We ran GGA-PBEsol on ordered NbW<sub>0.5</sub>Mo<sub>0.5</sub>Si<sub>4</sub> in Cmm2 and found that its heat of formation is -0.5 eV atom⁻¹.

When FeCr<sub>3</sub>O<sub>7</sub> in R-3 is calculated with PBE+U, the magnetization M is 0.2 μB per atom.

When a freestanding sheet of NbSe<sub>2</sub> (uniaxially strained in-plane by +1%, normal to a shortest lattice vector) is calculated with GFN1-xTB (tight binding), the DOS within ~0.2 eV of E<sub>F</sub> is 1.163 states/eV per atom, the strain energy per atom is -20.15 meV/atom and the uniaxial stress as force per unit width (positive for tension) is -1.321 N/m.

When Cs<sub>3</sub>Bi in Fm-3m is calculated with AM05 (remark: doubtful: it includes the strain energy of another functional's geometry), the heat of formation is -0.3 eV atom⁻¹.

When a sheet of RuPd4AlI2 (+3% biaxial strain in its plane) is calculated with GGA-PBE, the DOS within ~0.2 eV of E<sub>F</sub> is 0.965 states/eV per atom, the strain energy per atom is 11.14 meV/atom and the average in-plane stress (tensile positive) is 2.353 N/m.

When TiNbNO<sub>3</sub> in P2<sub>1</sub> is calculated with GGA-PBEsol, the lowest optical phonon frequency at Γ (imaginary shown as negative) is 147.6 cm⁻¹, the mean clamped-ion dielectric constant is 9.039 and the direction-averaged n(0) is 3.006.

We ran GGA-PBE on TaPtAl<sub>2</sub> in I4/mmm and found that its DOS within ~0.2 eV of E<sub>F</sub> is 0.589 states/eV per atom and its ⟨v<sub>F</sub>⟩ is 3.446 10⁵ m/s.

When GaB3N2P2 in Imm2 is calculated with PBE+D3(BJ), the mean clamped-ion dielectric constant is 7.598 and the direction-averaged n(0) is 2.756.

We ran PET-MAD-S 1.6 (machine-learned potential) on Zr<sub>6</sub>NiZn in Pm-3 (+0.8% [111] uniaxial strain) and found that its strain energy per atom is 0.386 meV/atom and its tension-positive uniaxial stress is 0.742 GPa.

We ran DFT-LDA on IrNiSi in F-43m (on the lattice of CoNiSi) and found that its DOS within ~0.2 eV of E<sub>F</sub> is 0.588 states/eV per atom, its ⟨v<sub>F</sub>⟩ is 4.516 10⁵ m/s and its largest on-site spin moment is 0.000 Bohr magnetons.

We ran MACE-MPA-0 (machine-learned potential) on NbW in Pm-3m and found that its VRH shear modulus G is 84.04 GPa, its isotropic Young's modulus in the Voigt–Reuss–Hill (VRH) scheme is 228.5 GPa and its total energy with respect to the Cmmm structure is 10.21 meV/atom.

We ran GGA-PBE on ordered Ba<sub>0.5</sub>Sr<sub>0.5</sub>TiO<sub>3</sub> in I4mm and found that its density is 5.373 g/cm³ and its avg. NN distance r<sub>NN</sub> is 2.076 Å.

When WZrS4 in P-6m2 is calculated with GFN1-xTB (tight binding) (remark: doubtful: it relaxed to a cell whose proportions differ from the given one's by over 8%; without LO-TO splitting), the highest phonon wavenumber at q = 0 (without LO–TO splitting) is 391 cm⁻¹.

We ran DFT-LDA on Au<sub>5</sub>In in Pmm2 and found that its DOS within ~0.4 eV of E<sub>F</sub> is 0.296 states/eV per atom.

When ZrSi<sub>5</sub>N<sub>8</sub> in Pm is calculated with GFN1-xTB (tight binding) (remark: without LO-TO splitting), the highest phonon wavenumber at q = 0 (without LO–TO splitting) is 948 cm⁻¹.

When ZrMoN<sub>2</sub> in P-6m2 (+2% (0001) biaxial strain) is calculated with r²SCAN, the DOS within ~0.2 eV of E<sub>F</sub> is 0.208 states/eV per atom and the ⟨v<sub>F</sub>⟩ is 2.298 10⁵ m/s.

We ran GGA-PBE on CuCd<sub>2</sub>ZnO<sub>4</sub> in P3m1 and found that its DOS within ~0.2 eV of E<sub>F</sub> is 0.463 states/eV per atom, its spin polarization near E<sub>F</sub> is -59.27 % and its largest on-site spin moment is 0.400 Bohr magnetons.

When Ta<sub>3</sub>N<sub>5</sub> in Imm2 (+1.5% (001) biaxial strain) is calculated with PET-OMAD-S+D3(BJ) (machine-learned potential), the strain energy per atom is 8.142 meV/atom and the average in-plane stress (tensile positive) is 7.588 GPa.

We ran MACE-MPA-0 (machine-learned potential) on HfNb in C2/m and found that its VRH shear modulus G is 27.00 GPa and its isotropic Young's modulus in the Voigt–Reuss–Hill (VRH) scheme is 75.11 GPa.

Experiment gives MnCo2Ge (Fm-3m) an ordered moment of 3.25 μB (for Mn, XMCD). When MnCo2Ge in Fm-3m is calculated with AM05, the DOS within ~0.2 eV of E<sub>F</sub> is 0.339 states/eV per atom, the ⟨v<sub>F</sub>⟩ is 4.886 10⁵ m/s, the spin polarization near E<sub>F</sub> is 92.34 % and the largest on-site spin moment is 3.088 Bohr magnetons.

When ordered Hf<sub>0.5</sub>Zr<sub>0.5</sub>Si<sub>2</sub> in Pmma (+1% (010) biaxial strain) is calculated with GGA-PBE, the distance from silicon to the furthest atom in its first coordination sphere is 2.994 Å and the strain component in the direction normal to (010) is -0.690 %.

We ran revPBE+D3(BJ) on ordered Cd<sub>0.25</sub>Zn<sub>0.75</sub>F<sub>2</sub> in C2/m and found that its electron effective mass m* is 0.44 m_0.

We ran GGA-PBEsol on a freestanding sheet of ordered Ge<sub>0.5</sub>Sn<sub>0.5</sub>SSe and found that its orientationally averaged effective hole mass (harmonic average) is 0.404 m_0.

When SnZrWSe<sub>6</sub> in P3m1 (at p = 6 GPa) is calculated with SCAN, the DOS within ~0.2 eV of E<sub>F</sub> is 0.211 states/eV per atom.

We ran HSE06@PBE on ordered Ge<sub>0.25</sub>Sn<sub>0.75</sub>O in P4mm and found that its computed energy band gap is 1.2 eV.

When Co<sub>2</sub>NiCu<sub>2</sub> in R3m is calculated with EAM (force field), the lowest optical phonon frequency at Γ (imaginary shown as negative) is 72.46 cm⁻¹.

When ordered Sn<sub>0.25</sub>Ge<sub>0.5</sub>Si<sub>0.25</sub>O<sub>2</sub> in Immm is calculated with GGA-PBE (remark: doubtful: it includes the strain energy of another functional's geometry), the heat of formation is -1.7 eV atom⁻¹.

When ordered NbAs<sub>0.25</sub>P<sub>0.75</sub> in C2 (-2% (001) biaxial strain) is calculated with DFT-LDA, the computed energy band gap is 0.0 eV.

We ran GGA-PBEsol on TiNbGe<sub>2</sub> in Amm2 and found that its DOS at E<sub>F</sub> is 0.457 states/eV per atom and its ⟨v<sub>F</sub>⟩ is 5.609 10⁵ m/s.

We ran GGA-PBEsol on ScZrGa2 in Pmmm (-1% biaxial strain in the (001) plane) and found that its lattice parameter a is 3.013 Å, its lattice parameter b is 3.886 Å, its unit-cell parameter c is 6.125 Å, its density is 6.381 g/cm³, its avg. NN distance r<sub>NN</sub> is 2.891 Å and its distance from scandium to the closest atom in its first coordination shell is 2.885 Å.

Experiment gives unstrained BaTiO3 (Pm-3m) a band gap of 3.41 eV (thermal gap from high-temperature equilibrium conductivity (above 600 C), conductivity minimum vs PO2). When cubic perovskite BaTiO<sub>3</sub> (+1% (001) biaxial strain) is calculated with GGA-PBE, the computed E<sub>g</sub> (direct) is 1.873 eV.

When Li<sub>2</sub>In<sub>3</sub>Sn<sub>2</sub>Pb in Pmmm is calculated with PET-MAD-S 1.6 (machine-learned potential), the volume is 24 Å3/atom.